- GaMg3N (Pm-3m), (100) face: the study of adsorption in HSE06+D4 (starting from r2SCAN's structures) E_ads(Cl) from HSE06+D4 -2.39 eV
- Cu2Pd2H (P4/mmm): r2SCAN+rVV10 (remark: with most of the surface rearranged) elongation of the equilibrium crystal habit 1.05, degree of flatness of the equilibrium particle shape 1, proportion of the equilibrium particle surface occupied by the dominant facet type 43 %, weighted surface energy of the Wulff shape 1.67 J m-2, 5 nm particle formation energy 0.050 eV atom⁻¹, particle sphericity from the Wulff construction 0.95
- Cu3PS4 (Pmn21): r2SCAN+rVV10 volume per atom 17 Å³ per atom; vs experiment: volume 17.52 Å³/atom (diffraction)
- As2Te2Se (R-3m): DFT-HSE06 theoretical band gap E_g 0.8 eV; vs experiment: As2Te2Se (amorphous): optical gap 0.89 eV (optical absorption edge)